Calculated properties

* Hf5Pt3Si8 (Pm, no. 6), on the lattice of Ti5Pt3Si8: DFT-r2SCAN density of states within about 0.4 eV of the Fermi energy 0.341 states/eV per atom
* Si3C (R3m, no. 160): DFT-r2SCAN density of states within about 0.2 eV of the Fermi energy 0.154 states/eV per atom, mean Fermi velocity ⟨vF⟩ 6.373 10⁵ m/s
* Mn4HgPb (P-6m2), -1.2% biaxial strain in the (10-10) plane: DFT-PBEsol V/N 16.0 Å³/atom
* Y2GaAlN4 (Imma, no. 74), Imma order with 46% unlike pairs: DFT-HSE06 (remark: doubtful: it includes the strain energy of another functional's geometry) ΔE relative to the P2/m configuration 6.886 meV atom⁻¹
* In6TeSSe4 (Cm, no. 8), -3.6% biaxial strain in the (001) plane: SevenNet-l3i5+D3(BJ) (machine-learned potential) strain energy per atom 11.56 meV atom⁻¹, average in-plane stress (σxx + σyy)/2 (tensile > 0) -1.836 GPa
* Sc3SbTe6 (R3m): r2SCAN+D3(BJ) enthalpy of formation -1.08 eV per atom
* Mo2S3Se (P3m1, no. 156), +1.5% uniaxial strain along [1-100]: GW (G0W0 from LDA) (remark: doubtful) calculated band-gap energy 1.11 eV; vs experimental value: Mo2S3Se (alloy, P63/mmc): optical gap 1.79 eV (1 layer, photoluminescence)
* RhRuAl2 (P4/mmm, no. 123): LAK density of states within about 0.2 eV of the Fermi energy 0.308 states/eV per atom, mean Fermi velocity ⟨vF⟩ 7.372 10⁵ m/s
* HfTi3O8 (P2, no. 3), +2.25% biaxial strain in the (001) plane: PET-OMAD-S (machine-learned potential) strain energy per atom 10.50 meV atom⁻¹, average in-plane stress (σxx + σyy)/2 (tensile > 0) 6.776 GPa
* PbSi5 (P3m1, no. 156): DFT-r2SCAN c33 164.3 GPa, c44 43.79 GPa, νH 0.246, polycrystalline longitudinal sound velocity 5.708 km/s, shear sound speed (polycrystalline) 3.315 km/s, θD^el 385.7 K
* HfSSe (P63mc, no. 186): PBE+D3(BJ) mass density 7.047 g/cm³, average nearest-neighbour interatomic distance 2.595 Å, lattice constant a 3.567 Å, c 12.38 Å, average Hf-site bond length (6 nearest neighbors) 2.620 Å
* BiSbO4 (P21/c): DFT-PBEsol V/N 14.8 Å³/atom; vs experimental value: BiSbO4 (C2/c): volume 12.86 Å³/atom (293 K, diffraction)
* Ge3Si3N8 (P31c, no. 159), +1% biaxial strain in the (0001) plane: PBE0@PBE calculated band-gap energy 5.62 eV
* HfTi3Nb2N6 (P3m1, no. 156), at 4 GPa: DFT-PBEsol V/N 9.9 Å³/atom
* Pt3Ni3P2 (P-4m2): DFT-PBEsol density of states within about 0.2 eV of the Fermi energy 0.873 states/eV per atom
* Y2HfGeO7 (Cm, no. 8), at 5 GPa: DFT-PBE lattice constant a 25.83 Å, b 3.606 Å, c 5.820 Å, mass density 6.651 g/cm³, average nearest-neighbour interatomic distance 1.974 Å
* H2CuSiO4 (Pm, no. 6): DFT-PBEsol enthalpy of formation -1.58 eV per atom; vs experimental value: H2CuSiO4 (dioptase, R-3): formation enthalpy -324.8 kcal/mol, or -1.761 eV/atom
* AuIn2 (Fm-3m): rSCAN calculated band-gap energy 0.00 eV; vs experimental value: band gap 0 eV (a metal, no gap)
* NaBiSn2O6 (C2/m, no. 12): HSE06@PBE calculated minimum vertical band gap 3.374 eV
* SnSb7 (R-3): DFT (LDA) enthalpy of formation 0.09 eV per atom
* lutetium oxyselenide (P-3m1, no. 164): DFT-PBEsol static dielectric constant 13.6
* Mg3Zn5Te8 (Pm): MACE-MPA-0+D3(BJ) (machine-learned potential) bulk modulus 26 GPa
* InVP2I2 (P-6m2, no. 187): PBE+D3(BJ) enthalpy of formation -0.29 eV per atom
* TiTaNb2Co4 (Amm2, no. 38): DFT-r2SCAN density of states within about 0.2 eV of the Fermi energy 0.828 states/eV per atom
* LiLa4AuO8 (Cmmm, no. 65), +3% uniaxial strain along [001]: DFT-PBEsol d_max from Au to its first coordination shell 2.017 Å, average lateral strain -0.625 %
* Ag3Cu3Sn2 (Pmm2, no. 25), -2% biaxial strain in the (001) plane: DFT-PBEsol strain energy per atom 4.590 meV atom⁻¹, average in-plane stress (σxx + σyy)/2 (tensile > 0) -2.148 GPa
* rock-salt niobium(IV) carbide (Fm-3m, no. 225): SCAN V/N 11.4 Å³/atom; vs experimental value: volume 11.16 Å³/atom (diffraction)
* GeZrO3 (I4/m, no. 87), at 1.5 GPa: rev-vdW-DF2 average electron effective mass 0.44 m_0
* Pt6AgZn (P4/mmm, no. 123): PET-OMAD-S (machine-learned potential) enthalpy of formation -0.15 eV per atom
* cinnabar-type mercuric telluride: DFT-PBE average electron effective mass 0.50 m_0; vs experimental value: HgTe (F-43m): electron mass 0.029 m_e (2e+15 carriers per cm³, bulk)
* Mo2SSe3 (P-6m2, no. 187): DFT (LDA) (remark: doubtful: it includes the strain energy of another functional's geometry) ΔE relative to the P3m1 configuration 0.996 meV atom⁻¹
* InGa3P4 (R3m, no. 160): DFT-PBEsol lattice constant a 3.919 Å, c 38.55 Å, mass density 4.352 g/cm³, average nearest-neighbour interatomic distance 2.371 Å, minimum first-shell coordination distance d_min of P 2.342 Å, d_max from P to its first coordination shell 2.535 Å